Computed values

Crystal & Space group & Case & Functional & Result & experiment \\
\hline
graphite (C) & P63/mmc & - & r2SCAN+rVV10 & magnetic moment per atom 0.0 μ_B/atom & - \\
Sc3AlN & Pm-3m & - & DFT (PBE) & calculated density 3.39 g/cc; decomposition energy (negative if stable) -108 meV/atom; E_coh 5.29 eV per atom; density of states at the Fermi level 0.49 per eV per atom & - \\
spinel magnesium scandium selenide & - & - & r2SCAN+rVV10 & mean atomic volume 25 Å3/atom & - \\
BaCd(CO3)2 & R-3, #148 & - & HSE06 hybrid DFT & computed VBM–CBM gap 5.5 eV & - \\
lithium uranate & Pbam, #55 & - & r2SCAN meta-GGA & magnetic moment per atom 0.0 μ_B/atom & - \\
manganese tetraphosphide & C2/c, #15 & - & r2SCAN+rVV10 & formation energy from the elements -0.3 eV per atom & - \\
Ca4Ir7Ge6 & Im-3m & - & r2SCAN meta-GGA & formation energy from the elements -0.7 eV per atom & - \\
SrZnTl & P63/mmc & - & r2SCAN meta-GGA & calculated density 7.18 g/cc; decomposition energy (negative if stable) 45 meV/atom; E_coh 2.14 eV per atom; density of states at the Fermi level 0.48 per eV per atom & - \\
BaCaAsH & P-6m2, #187 & - & the Wannier-Mott model (on r2SCAN's masses and permittivity) & computed binding energy of the exciton associated with the optical gap 0.07 eV & - \\
LiBaBiS3 & Cmcm, #63 & - & DFT (PBE) & mean atomic volume 25 Å3/atom & - \\
B2 RhGa & Pm-3m & - & DFT (PBE) & incompressibility 185 GPa & - \\
CdMnIrO6 & P-31c, #163 & - & r2SCAN meta-GGA & formation energy from the elements -1.3 eV per atom & - \\
Na2CuTaSe4 & Fddd, #70 & - & HSE06 hybrid DFT & computed minimum direct band gap 2.61 eV; calculated density 4.63 g/cc & - \\
ferric phosphate & C2221, #20 & - & r2SCAN+U & largest altermagnetic splitting between spin-up and spin-down bands 0.26 eV; average AM spin splitting 0.037 eV; energy gain of the most stable altermagnetic configuration over the lowest non-altermagnetic one 2.1 meV per magnetic atom & - \\
lead(II,IV) oxide & Pbam, #55 & - & r2SCAN+rVV10 & mean atomic volume 16 Å3/atom & Pb3O4 (P42/mbc): volume 18.20 Å³/atom (293 K, diffraction) \\
K10Nb10V6O45 & P-3m1, #164 & - & r2SCAN+rVV10 & calculated density 3.77 g/cc; decomposition energy (negative if stable) 37 meV/atom; E_coh 6.02 eV per atom & - \\
MnPtTe2S & P-3m1, #164 & - & r2SCAN+rVV10 & highest magnetic moment on any atom 4.01 Bohr magnetons; Js 0.00 T; magnitude of the spin polarization at the Fermi level 0.0 %; E(lowest non-FM order) − E(FM) -219 meV per magnetic atom & - \\
rhombohedral perovskite LaNiO3 & - & - & r2SCAN meta-GGA & G-modulus 80 GPa; Young's modulus of elasticity 210 GPa & - \\
FeNiSi2 & R3, #146 & - & DFT (PBE) & formation energy from the elements -0.5 eV per atom & - \\
LiCr2O5 & C2/c & - & r2SCAN+U & formation energy from the elements -2.0 eV per atom & - \\
NaEuTiO4 & P4/nmm & - & the free ion's multiplets & free-ion μ_eff of the f ion at room temperature 3.1 Bohr magnetons & - \\
Sr4Lu6O13 & P21/m, #11 & - & r2SCANh & computed minimum direct band gap 4.17 eV; calculated density 7.92 g/cc; decomposition energy (negative if stable) 53 meV/atom & - \\
cesium hexaiodoplatinate & Fm-3m, #225 & gap: HSE06, wavelength: 589, thickness: 500 & HSE06 (with PBE's spin-orbit coupling added) & computed Eg^dir − Eg (with SOC) 0.18 eV & - \\
Mg3(BO3)2 & Pnnm & - & PBE0 & computed VBM–CBM gap 8.0 eV & - \\
Tl2RuBr6 & C2/m, #12 & - & r2SCAN meta-GGA & calculated density 5.97 g/cc; decomposition energy (negative if stable) -42 meV/atom; E_coh 2.75 eV per atom & - \\
RbTaMoO6 & Ima2, #46 & - & HSE06 hybrid DFT & computed minimum direct band gap 4.21 eV & - \\
LiNbO3-type LiReO3 & - & - & DFT (PBE) & formation energy from the elements -1.7 eV per atom & - \\
calcium magnesium carbonate & R32, #155 & - & r2SCAN meta-GGA & formation energy from the elements -2.3 eV per atom & CaMg(CO3)2 (dolomite, R-3): formation enthalpy -2326.3 kJ/mol (298 K) \\
iron(II) perrhenate & R-3, #148 & - & r2SCAN+U & mean atomic volume 28 Å3/atom & - \\
LiCuO2 & Cmcm, #63 & - & r2SCAN+rVV10 & computed VBM–CBM gap 0.5 eV & - \\
spinel zinc cobaltite & - & pH: 14, window: potential & a Pourbaix diagram (r2SCAN, with tabulated energies of ions and oxides) & maximum aqueous decomposition free energy ΔG_pbx between 0.6 and 1.5 V at pH 14 0.00 eV per atom; peak proportion of atoms other than oxygen and hydrogen passing into solution or the gas phase in the 0.6 to 1.5 V window at pH 14 0.0 %; V(O-containing solid products)/V(parent) at maximum ΔG_pbx over 0.6 to 1.5 V, pH 14 0.0; lower potential limit of aqueous stability at pH 14 0.6 V; maximum stable potential E_max in water (pH 14) 2.06 V & - \\
Mg(HSO4)2 & C2/c & - & HSE06+D3 & magnetic moment per atom 0.0 μ_B/atom & - \\